Simulation summary

When interstitial Fe at the coherent twin boundary on (111) in Ge (Fd-3m) (charge 0) is calculated with r²SCAN (VASP), the Bader charge of Fe (on the lowest site in the fault) is 0.2 e, the shortest Fe-Ge distance (on the lowest site in the fault) is 2.288 Å, the Bader charge of Fe (far from the fault) is 0.3 e, the shortest Fe-Ge distance (far from the fault) is 2.483 Å and the relaxation volume (far from the fault) is 5.4 Å³.

We ran harmonic transition-state theory on r²SCAN+rVV10//rev-vdW-DF2 on the H-transfer step from adsorbed CH3OH to the Mo(321) surface, CH3OH* → CH2OH* + H* (remark: the same calculation in rev-vdW-DF2 missed its lab check on barriers) and found that its log10 of the forward rate constant in s⁻¹ (200 °C) is 6.4, its log10 of the forward rate constant in s⁻¹ (300 °C) is 7.4, its log10 of the forward rate constant in s⁻¹ (400 °C) is 8.1, its log10 of the backward rate constant in s⁻¹ (300 °C, per site at unit coverages) is 0.0 and its log10 of the reaction probability per collision from the gas (300 °C) is 0.0.

When [Ag(S2O3)(H2O)]⁻ in aqueous solution (linear, singlet, ligand bound by 1 S; ligand, in any protonation state: thiosulfate) is calculated with B3LYP-D4/C-PCM with 12 explicit outer waters, the mean bond length from Ag to the ligand's S is 2.387 Å, the mean bond length from Ag to water is 2.192 Å, the number of hydrogen bonds donated to the outer waters is 2 and the number of hydrogen bonds accepted from the outer waters is 6.

We ran RPBE//rev-vdW-DF2 on the iridium (111) surface with adsorbed CO (A = 1.03 nm²) (remark: at best metastable in rev-vdW-DF2; a forced packing, past saturation) and found that its mean adsorption energy per adsorbate (negative if bound) (18.4 per nm²) is 0.21 eV.

We ran CCSD(T)//ωB97X-D3(BJ) on gas-phase dissociative attachment (e + W(N2) → N2 + W⁻) (remark: not checked against measurements; includes a large, rough spin-orbit shift; a ground state's spin is unsure) and found that its thermochemical threshold energy at 0 K is -0.55 eV.

We ran transition-state theory on r²SCAN+rVV10 on the reaction SiH4(g) → SiH3* + H* (dissociative adsorption) at the two atoms of one dimer (bare Si and bare Si) on clean Si(001)-2×1 (2.36 nm² cell) (remark: this method missed its lab check on barriers) and found that its log10 of the rate of crossing the barrier in s⁻¹ (from the gas at 1 Torr, per free site, 400 °C) is 3.7, its log10 of the rate of crossing the barrier in s⁻¹ (from the gas at 1 Torr, per free site, 600 °C) is 3.6, its log10 of the rate of crossing the barrier in s⁻¹ (from the gas at 1 Torr, per free site, 800 °C) is 3.5, its log10 of the rate of crossing the barrier in s⁻¹ (from the gas at 1 Torr, per free site, 1000 °C) is 3.5, its log10 of the rate constant of crossing the barrier in s⁻¹ (from the adsorbed state, 400 °C) is 10.4 and its log10 of the rate constant of crossing the barrier in s⁻¹ (from the adsorbed state, 600 °C) is 10.7.

When the gas-phase reaction AlBr2Cl → AlBr2 + Cl is calculated with RPBE//PBE0-D3(BJ) (remark: not checked against measurements), the reaction enthalpy at 298 K is 432.2 kJ/mol.

We ran LDA on t-HfO2:Sc (P42/nmc) with 6.25% Sc on the cation sublattice and 1.56% charge-compensating V_O on the O sublattice (in-plane cell vectors of the polar phase's (111) plane scaled by +2% biaxial strain, own orientation of lowest energy, one special quasi-random Hf30Sc2O63 cell) (remark: not checked against measurements; the tetragonal cell is distorted, and is tetragonal only on average) and found that its shortest edge of the pseudocubic cell is 5.034 Å, its middle edge of the pseudocubic cell is 5.037 Å and its longest edge of the pseudocubic cell is 5.135 Å.

When Y on N's site in free-standing monolayer h-BN is calculated with r²SCAN+rVV10 (remark: such values missed their lab check), the transition level above valence band (+2/+1) is -0.99 eV and the transition level relative to the vacuum level (+2/+1) is -7.03 eV.

We ran B2GP-PLYP-D3(BJ)//ωB97X-D3(BJ) on neutral loss of OH on electron ionization of gaseous TiCl(OH)3 (products: TiCl(OH)2⁺ + OH + 2 e⁻) (remark: not checked against measurements) and found that its thermochemical threshold energy at 0 K is 12.34 eV.

We ran transition-state theory on ωB97M-V//PBE0-D3(BJ) on the gas-phase reaction TaCl4(NEt2) → TaHCl4 + EtN=CHMe (remark: not checked against measurements; the saddle lies below the separated products) and found that its log10 of the high-pressure rate constant in s⁻¹ (200 °C) is -6.2, its log10 of the high-pressure rate constant in s⁻¹ (300 °C) is -2.8 and its log10 of the high-pressure rate constant in s⁻¹ (400 °C) is -0.3.

We ran B2GP-PLYP-D3(BJ)//ωB97X-D3(BJ) on the gas-phase dissociation isoprene → CH2CHC(CH2)2 + H (parent molecule: 2-methyl-1,3-butadiene) (remark: not checked against measurements; spin-contaminated) and found that its bond dissociation energy at 0 K is 3.81 eV.

When interstitial vanadium (V, which isn't a vacancy) in zinc-blende SiGe (F-43m) (an ordered alloy, net spin 4 μB at charge +1 and 3 μB at charge 0, in a metastable form at charge 0) is calculated with r2SCAN (remark: a lower electronic state was found; such values missed their lab check), the relaxation energy (charge +1, from the geometry of charge 0) is 0.06 eV, the Huang Rhys factor (charge +1, from the geometry of charge 0) is 3.0, the effective phonon energy (charge +1, along the +1/0 configuration coordinate) is 19 meV, the relaxation energy (charge 0, from the geometry of charge +1) is 0.04 eV, the Huang Rhys factor (charge 0, from the geometry of charge +1) is 2.2 and the effective phonon energy (charge 0, along the +1/0 configuration coordinate) is 17 meV.

When layer of Si adatoms on the (0001) surface of Co (A = 0.85 nm²) is calculated with rev-vdW-DF2 (remark: not checked against measurements), the mean formation energy per adsorbate (1.2 per nm², against SiH4(g) and H2(g)) is -0.60 eV, the mean formation energy per adsorbate (11.8 per nm², against SiH4(g) and H2(g)) is -0.93 eV, the mean formation energy per adsorbate (14.1 per nm², against SiH4(g) and H2(g)) is -0.84 eV and the mean formation energy per adsorbate (18.8 per nm², against SiH4(g) and H2(g)) is -0.51 eV.

We ran scalar-relativistic PBE0 on an isolated neutral Cr–Se atom pair (energies in the center-of-mass system, collision at zero impact parameter, lowest state found) (remark: not checked against measurements) and found that its distance of closest approach (at 1 eV) is 1.737 Å, its distance of closest approach (at 3 eV) is 1.659 Å, its distance of closest approach (at 10 eV) is 1.497 Å, its distance of closest approach (at 30 eV) is 1.283 Å, its distance of closest approach (at 100 eV) is 1.021 Å and its distance of closest approach (at 300 eV) is 0.787 Å.

We ran r²SCAN+rVV10 on the reaction Ru* + CO(g) → Ru(CO)(g) at the added Ru atom (originally bonded to 3 Ru) on Ru(0001) with an adatom (1.57 nm² cell) (remark: not checked against measurements) and found that its overall reaction energy per atom removed is 2.44 eV.

When the gas-phase reaction TiCp(NEtMe)3 → TiCp(NEtMe)2 + NEtMe is calculated with PBE0-D3(BJ), the Ti-N distance to the leaving ligand in the reactant is 1.934 Å, the total Wiberg-Mayer bond order to the leaving ligand is 0.94, the relaxed force constant of the bond that breaks is 269 N/m, the Bader charge on the leaving ligand in the reactant is -0.53 e and the electronic dissociation energy to unrelaxed fragments is 329 kJ/mol.

When the reaction O-H* + Hf(MeCp)2Me(OMe) → O-Hf(MeCp)2(OMe)* + CH4 (first ligand exchange) on hydroxylated α-Al2O3(0001) surface (15.3 bridging OH nm⁻²) (surface supercell of 1.37 nm²) is calculated with transition-state theory on HSE06-D3(BJ)//r²SCAN+rVV10 (remark: r2SCAN+rVV10 missed its lab check on barriers), the log10 of the rate constant of crossing the barrier in s⁻¹ (from the adsorbed state, 100 °C) is -10.6, the log10 of the rate constant of crossing the barrier in s⁻¹ (from the adsorbed state, 200 °C) is -5.6, the log10 of the rate constant of crossing the barrier in s⁻¹ (from the adsorbed state, 300 °C) is -2.4 and the log10 of the rate constant of crossing the barrier in s⁻¹ (from the adsorbed state, 400 °C) is -0.1.

We ran r²SCAN+rVV10 on the reaction [C5H9O2]* + HfCp(NMe2)3 → NMe2* + [C5H9O2]Hf(C5H5)(NMe2)2 (HfCp(NMe2)3 = (cyclopentadienyl)tris(dimethylamido)hafnium) at a full inhibitor layer of pivalic acid (bound by tBuCOOH + NH2* → C5H9O2* + NH3; 3.4 per nm²) on a-Si3N4 with an areal density of 4.3 per nm² for NH2 and 4.3 per nm² for NH (supercell area of 1.16 nm²) (remark: not checked against measurements; from a constrained structure, not a true saddle; its edge-sharing tetrahedra may be unusually reactive; one patch of a glass that a learned potential made; other bonds change too; the slab has a lower form) and found that its transition-state energy (relative to the separated reactants) is 5.83 eV and its activation barrier (from the adsorbed state) is 6.58 eV.

We ran r²SCAN ΔSCF on r²SCAN+rVV10 geometries on a surface Hf atom (bonded to 6 O, and to Cl of the adsorbate; 0.9 Å below the adsorbate-free surface's top heavy atom) beside the adsorbed product of the step MoO2Cl2 → MoO2Cl* + Cl* on bare, unpassivated (-111) surface of the monoclinic polymorph of HfO2 (surface coverage 0.76 nm⁻²) (remark: its lab check passed, but had no case like this; the product may have lower forms; less sure for a transition metal in a compound) and found that its core-level Hf 4f7/2 binding-energy shift (relative to the substrate's own line) is 0.48 eV, its initial-state part of the Hf 4f7/2 shift (relative to the substrate's own line) is 0.45 eV and its final-state (screening) part of the Hf 4f7/2 shift (relative to the substrate's own line) is 0.03 eV.

When V_O near the a-Al2O3/bixbyite-In2O3(001) interface (4.8 Å into the bixbyite In2O3 from interface 2, total charge 0, reaction: the O vacancy + H2 → 2 H on its cations) is calculated with HISS (remark: one path at one site in one model; not checked against measurements), the energy of the initial state relative to the neutral site alone and H2 in the gas is 1.35 eV, the energy of the transition state relative to the neutral site alone and H2 in the gas is 2.06 eV and the energy of the final state relative to the neutral site alone and H2 in the gas is 0.33 eV.

We ran r²SCAN+rVV10//rev-vdW-DF2 on solid Sb4O6 (SMILES [O]1[Sb]2[O][Sb]3[O][Sb]1[O][Sb]([O]2)[O]3) (molecular crystal, space group Fd-3m, 2 formula units per primitive cell) (remark: the same calculation in rev-vdW-DF2 missed its lab check on differences between like compounds; melting and decomposition are ignored) and found that its log10 of the vapor pressure in Pa (25 °C) is -24.2, its log10 of the vapor pressure in Pa (550 °C) is 0.7, its log10 of the vapor pressure in Pa (600 °C) is 1.5, its log10 of the vapor pressure in Pa (650 °C) is 2.2 and its sublimation temperature at a vapor pressure of 1 Torr is 920 K.

When the reaction Si-CH3 + H2O → Si-OH + CH4 of one molecule with one Si-CH3 bond in low-k organosilicate glass (SiCOH) with a 1:1 CH3:Si ratio (Si22C22O33H66 supercell) (at one 1.83 Å bond picked for a low product, with the attacked Si bonded to 3 O and 1 C, and the leaving C to 3 H and 1 Si at angles of 108°, 111° and 113° to the bond, in the product) is calculated with r²SCAN+rVV10 (remark: the glass is a bond-switching model), the Bader charge of the attacked Si is 3.26 e and the Bader charge of the molecule's O is -1.46 e.

When SiI2 surface species on a TaSi2(10-12) slab with silicon termination is calculated with optB88-vdW//rev-vdW-DF2 (remark: the same calculation in rev-vdW-DF2 missed its lab check on binding energies; some starts fell apart, so it may be short-lived), the harmonic free energy of adsorption at 10 Pa (200 °C) is -0.83 eV, the harmonic free energy of adsorption at 10 Pa (300 °C) is -0.56 eV and the harmonic free energy of adsorption at 10 Pa (400 °C) is -0.29 eV.

When the C_{Si} defect in α-quartz silica (charge 0, C2 symmetry, local vibrational mode: the highest of 6, in a phonon gap) is calculated with PBEsol at r²SCAN's lattice (remark: its lab check passed, but had no case like this), the harmonic wavenumber is 1013 cm-1.

We ran RPBE//rev-vdW-DF2 on the Si-terminated (210) surface of TiSi (indexed with b < c < a) with a layer of adsorbed F atoms (A = 0.97 nm²) (remark: not checked against measurements; the surface itself rearranges; lies above a mixture of thinner and denser layers in rev-vdW-DF2) and found that its mean formation energy per adsorbate (14.4 per nm², against F2(g)) is -3.34 eV.

When Ni(111) with adsorbed SiH3SiH2 is calculated with rev-vdW-DF2 (remark: some starts fell apart, so it may be short-lived), the shortest bond from adsorbate Si to surface Ni is 2.19 Å, the shortest bond from adsorbate H to surface Ni is 1.58 Å, the longest Si-H bond length within the adsorbate is 1.73 Å and the Si-Si bond length within the adsorbate is 2.34 Å.

We ran r2SCAN on titanium disilicide (No. 70) (C54 cell with b < a < c, [100] tension with full relaxation of lateral and shear stresses) and found that its transverse strain (perpendicular to the load and to [010], at 11.2% tensile strain) is -0.2 %, its transverse strain (perpendicular to the load and to [010], at 11.6% tensile strain) is -0.2 %, its transverse strain (perpendicular to the load and to [010], at 11.9% tensile strain) is -0.2 %, its transverse strain (perpendicular to the load and to [010], at 12.2% tensile strain) is -0.1 % and its transverse strain (perpendicular to the load and to [010], at 12.5% tensile strain) is -0.1 %.

We ran RPBE//rev-vdW-DF2 on the (111) surface of NiAl (Pm-3m) (outer planes as cut: Ni/Al/Ni/Al at depths of 0.0/0.8/1.7/2.5 Å) (remark: not checked against measurements) and found that its work function is 4.25 eV. Measurements on NiAl (Pm-3m) find a work function of 4.8 eV (single crystal, (110) face).

When gaseous VCl4 (name: vanadium tetrachloride) is calculated with PBE0-D3(BJ)//ωB97X-D3(BJ) (remark: not checked against measurements), the vertical ionization energy is 9.44 eV, the adiabatic ionization energy is 9.27 eV, the vertical electron affinity is 3.50 eV, the adiabatic electron affinity is 3.98 eV and the anion vertical detachment energy is 4.39 eV.

When a single tungsten adatom on tungsten (110) with copper on a quarter of the top-layer lattice sites is calculated with RPBE (remark: the same calculation in r2SCAN+rVV10 missed its lab check on metal adatoms; the added element's arrangement is assumed), the adsorption energy from the free atom (negative if bound) is -6.389 eV.

When RP-structured Ca3Hf2O7 (orthorhombic Cmc2_1, stress-free, axes of the undistorted Ruddlesden-Popper cell, a ≤ b) is calculated with PBEsol (remark: not checked against measurements), the mean polar displacement of Hf along a is 0.039 Å, the mean polar displacement of Hf along b is 0.039 Å, the mean polar displacement of Hf along c is 0.000 Å and the ionic polarization from formal charges is 14.4 μC/cm².